DFT results

the Hubbard-I limit (on PBEsol, with multiplets scaled to measurement) run on EuRbAs2O7 in R3 finished: Hubbard-I lanthanide valency = 3, ECT (VB → 4f) = 3.56 eV